GeSn5N8 (F-43m, #216) was studied in SCAN, where its computed bandgap energy equals 0.69 eV.
aluminium monoxycarbide (Al2CO) (F-43m, #216) was studied in PBE+D4, where its computed bandgap energy equals 0.00 eV.
Within PBEsol, titanium orthosilicate (TiSiO4) (P2, #3) (under uniaxial strain of -1.2% in the [010] direction) is found to have a computed bandgap energy of 3.59 eV.
Within GW (G0W0@PBE), InGa5P3As3 (Cm, #8) is found to have a computed bandgap energy of 1.42 eV.
Measurements on unstrained Y2O3 (Ia-3) find a band gap of 5.6 eV (approximate). Within PBE0@PBE, Y2O3 (R-3c) (-2.4% biaxial strain in the (11-20) plane) is found to have a computed bandgap energy of 6.77 eV.
Within LDA, TiHfCN (R3m, #160) ([1-100], [0001] shear strain component = +1.5%) is found to have a computed bandgap energy of 0.00 eV.
Cd4STe3 (Pmm2) (on the lattice of Hg4STe3) was studied in PBE0, where its computed bandgap energy equals 2.03 eV.
CdHgZn6S8 (P3m1, #156) ([11-20], [1-100] shear strain component = +2.25%) was studied in HSE06@PBE, where its computed bandgap energy equals 1.80 eV.
Experiment gives CsI (Pm-3m) a band gap of 6.2 eV. Within HSE06@PBE, CsCl-type CsI (Pm-3m) is found to have a computed bandgap energy of 4.94 eV.
TaNbN2 (Pm) (+2% uniaxial strain along [100]) was studied in r2SCAN, where its computed bandgap energy equals 0.00 eV.
Within LDA (VWN), an ultrathin sheet of tungsten(IV) sulfide (WS2) is found to have a computed bandgap energy of 2.00 eV.
Experimentally, PbFe0.5Nb0.5O3 (perovskite, Cm) has a band gap of 2.55 eV (powder, UV-Vis spectroscopy). Pb2FeNbO6 (Fm-3m, #225) ((111)-layered antiferromagnetic order) was studied in HSE06, where its computed bandgap energy equals 3.36 eV.
ZrTaInC (P-6m2, #187) was studied in r2SCAN, where its computed bandgap energy equals 0.00 eV.
An ultrathin sheet of HfSn2S5Se (biaxial in-plane strain ε = -1.2%) was studied in PBEsol, where its computed bandgap energy equals 0.49 eV.
Within LDA, BaHfAg2Sb4 (P4mm, #99) is found to have a computed bandgap energy of 0.00 eV.
Within HSE03, Sb4AlGaN6 (Cm) is found to have a computed bandgap energy of 1.70 eV.
Mg4SeTe3 (Pmm2, #25) was studied in PBEsol+D3(BJ), where its computed bandgap energy equals 2.03 eV.
When unstrained Si3N4 (Fd-3m) is measured, the band gap is 5.05 eV. Within PBE, spinel trisilicon tetranitride (under biaxial strain of +2.4% in the (001) plane) is found to have a computed bandgap energy of 2.87 eV.
Within HSE06@PBE, CaGeF4 (P4/nmm, #129) is found to have a computed bandgap energy of 5.43 eV.
LiBaBi (P-6m2) was studied in PBE0, where its computed bandgap energy equals 1.46 eV.
Within PBEsol, Au5Ga (R32) (+2% biaxial strain in the (11-20) plane) is found to have a computed bandgap energy of 0.00 eV.
When SnS (herzenbergite, Pnma) is measured, the band gap is 1.1 eV (indirect). β-SnS (Cmcm) was studied in vdW-DF2, where its computed bandgap energy equals 0.91 eV.
InBeN (P21/c, #14) was studied in HSEsol, where its computed bandgap energy equals 0.00 eV.
Cd3ZnS4 (P3m1, #156) was studied in PBE0@PBE, where its computed bandgap energy equals 3.01 eV.
In experiments on La2Hf2O7 (Fd-3m), the band gap is 5.6 eV (film, photoconductivity). pyrochlore LHO (Fd-3m, #227) was studied in LAK, where its computed bandgap energy equals 5.09 eV.
Within r2SCAN+rVV10, Ag2GaAlS4 (Aem2, #39) is found to have a computed bandgap energy of 1.03 eV.
phenacite-type trigermanium tetranitride was studied in TPSS, where its computed bandgap energy equals 2.19 eV.
Within PBE, MgBe2P2 (P-3m1, #164) (-2.4% strain along [11-20], no Poisson relaxation) is found to have a computed bandgap energy of 0.78 eV.
In experiments on Mg0.5Zn0.5O (alloy), the band gap is 4.5 eV (film). Within r2SCAN, MgZnO2 (Cm, #8) (under uniaxial strain of -2.4% in the [010] direction) is found to have a computed bandgap energy of 2.32 eV.
Measurements on InN (phase not stated) find a band gap of 0.7 eV (298 K, low doping, approximate). Within SCAN, rock-salt InN (Fm-3m) is found to have a computed bandgap energy of 0.38 eV.
Within PBEsol, an ultrathin sheet of cadmium monoxide (CdO) (in the SnO lattice) is found to have a computed bandgap energy of 0.19 eV.
Pt4GeSi (P-6m2, #187) (in the Ni4GeSi lattice) was studied in PBEsol, where its computed bandgap energy equals 0.00 eV.